Computed values

We ran DFT (PBEsol) on monoclinic AlCo2Cu4 (space group C2/m) (-3% biaxial strain in the (001) plane) and found that its lattice parameter a is 10.18 Å, its lattice constant b is 2.511 Å, its c lattice constant is 6.317 Å, its ρ is 8.615 g/cc, its average nearest-neighbor distance is 2.400 Å and its minimum first-shell coordination distance d_min of Co is 2.323 Å.

We ran HSE06 hybrid DFT on α-NbO2 (space group I41/a) (+1% biaxial strain in the (001) plane) and found that its lattice parameter a is 13.85 Å, its c lattice constant is 5.890 Å, its ρ is 5.877 g/cc, its average nearest-neighbor distance is 1.956 Å, its minimum first-shell coordination distance d_min of Nb is 1.922 Å and its distance from Nb to its farthest first-shell neighbor is 2.164 Å. Experimentally, unstrained NbO2 (tetragonal, I41/a) has a = 4.837 Å (subcell; superstructure a is 2√2 times larger, X-ray and electron diffraction) and a density of 5.9 g/cm³ (theoretical density).

When monoclinic C6H6INO (space group P2_1) (at 1.5 GPa) is calculated with HSE06+D3 (remark: doubtful: the cell may not be fully relaxed), the lattice parameter a is 3.950 Å, the lattice constant b is 8.858 Å and the c lattice constant is 9.059 Å.

We ran r2SCAN meta-GGA on monoclinic Ag3AuZn (space group Cm) (Cm order with 56% unlike pairs) (remark: doubtful: the k-mesh, or the interpolation on it, may be too coarse) and found that its lattice parameter a is 8.916 Å, its c lattice constant is 6.244 Å and its angle between the a and c axes of the conventional cell is 133.9 °.

When orthorhombic In2Se (space group Fmm2) (at 4.5 GPa) is calculated with DFT (PBEsol), the lattice parameter a is 4.632 Å, the lattice constant b is 10.95 Å, the c lattice constant is 5.371 Å, the ρ is 7.527 g/cc, the average nearest-neighbor distance is 2.875 Å and the minimum first-shell coordination distance d_min of In is 2.875 Å. In the lab, In2Se (phase not stated) at ambient pressure shows a density of 6.17 g/cm³.

We ran r2SCAN meta-GGA on A15 V3Au (space group Pm-3n) (-0.75% biaxial strain in the (111) plane) and found that its lattice parameter a is 4.835 Å, its ρ is 10.28 g/cc, its average nearest-neighbor distance is 2.488 Å, its minimum first-shell coordination distance d_min of V is 2.418 Å, its distance from V to its farthest first-shell neighbor is 2.994 Å and its out-of-plane strain normal to (111) is 0.911 %. Experimentally, unstrained V3Au (A15, Pm-3n) has a = 4.88 Å.

We ran r2SCAN meta-GGA on monoclinic FeSe2Tl (space group C2/m) (-2% uniaxial strain along [010]) (remark: not the ground state; doubtful) and found that its lattice parameter a is 12.05 Å, its lattice constant b is 5.148 Å, its c lattice constant is 7.104 Å, its ρ is 7.129 g/cc, its average nearest-neighbor distance is 2.463 Å and its minimum first-shell coordination distance d_min of Tl is 3.144 Å. When FeSe2Tl (C2/m) is measured, a = 11.968, b = 5.48, c = 7.095 Å (powder X-ray diffraction, on the paper's own axes).

We ran r2SCAN meta-GGA on orthorhombic N3Ti4 (space group Cmmm) and found that its lattice parameter a is 5.967 Å, its lattice constant b is 8.423 Å, its c lattice constant is 3.000 Å, its ρ is 5.142 g/cc and its average nearest-neighbor distance is 2.079 Å.

We ran r2SCAN+D3(BJ) on C3H5NS2 (space group P-1) and found that its lattice parameter a is 5.383 Å, its lattice constant b is 6.410 Å, its c lattice constant is 7.580 Å, its ρ is 1.646 g/cc and its average nearest-neighbor distance is 1.212 Å. Measurements on C3H5NS2 (P-1) find a = 5.484, b = 6.5, c = 7.676 Å (single crystal, 150 K, single-crystal diffraction, on the paper's own axes).

We ran r2SCAN meta-GGA on orthorhombic ordered In0.375Ga0.625Sb0.625As0.375 (space group Pmm2) (+1% biaxial strain in the (100) plane) and found that its lattice parameter a is 4.298 Å, its lattice constant b is 4.379 Å, its c lattice constant is 24.80 Å, its ρ is 5.431 g/cc, its average nearest-neighbor distance is 2.633 Å and its minimum first-shell coordination distance d_min of Ga is 2.540 Å.

We ran DFT (PBEsol) on Fe5CoRh2 (space group I4/mmm) (-0.75% biaxial strain in the (001) plane) and found that its lattice parameter a is 5.739 Å, its c lattice constant is 5.859 Å, its ρ is 9.361 g/cc, its average nearest-neighbor distance is 2.503 Å, its minimum first-shell coordination distance d_min of Fe is 2.503 Å and its distance from Fe to its farthest first-shell neighbor is 2.503 Å.

When orthorhombic Cs3NbO4 (space group Imm2) (+0.75% biaxial strain in the (001) plane) is calculated with HSE06 hybrid DFT, the lattice parameter a is 6.706 Å, the lattice constant b is 9.230 Å, the c lattice constant is 7.034 Å, the ρ is 4.238 g/cc, the average nearest-neighbor distance is 2.211 Å and the minimum first-shell coordination distance d_min of Cs is 2.789 Å.

When rhombohedral N3Zr4 (space group R3m) is calculated with r2SCAN meta-GGA, the lattice parameter a is 3.237 Å, the c lattice constant is 32.09 Å, the ρ is 6.963 g/cc, the average nearest-neighbor distance is 2.273 Å, the minimum first-shell coordination distance d_min of Zr is 2.245 Å and the distance from Zr to its farthest first-shell neighbor is 2.347 Å.

When Ag4CuCl5 (space group R3m) is calculated with HSE06 hybrid DFT, the lattice parameter a is 4.122 Å, the c lattice constant is 52.69 Å, the ρ is 4.319 g/cc, the average nearest-neighbor distance is 2.519 Å, the minimum first-shell coordination distance d_min of Cl is 2.346 Å and the distance from Cl to its farthest first-shell neighbor is 2.613 Å.

When cubic PtYb (space group Pm-3m) (+2.4% biaxial strain in the (111) plane) is calculated with r2SCAN meta-GGA (remark: doubtful), the lattice parameter a is 3.472 Å, the ρ is 14.62 g/cc, the average nearest-neighbor distance is 2.918 Å, the minimum first-shell coordination distance d_min of Pt is 2.918 Å, the distance from Pt to its farthest first-shell neighbor is 3.036 Å and the out-of-plane strain normal to (111) is -2.037 %.

We ran r2SCAN meta-GGA on monoclinic Ag2S3Si (space group P2_1/c) (+3% biaxial strain in the (001) plane) and found that its lattice parameter a is 6.829 Å, its lattice constant b is 6.847 Å, its c lattice constant is 13.06 Å, its ρ is 4.289 g/cc, its average nearest-neighbor distance is 2.268 Å and its minimum first-shell coordination distance d_min of S is 2.096 Å. Measurements on unstrained Ag2S3Si (monoclinic, P21/c) find a density of 4.3988 g/cm³ (calculated from X-ray cell).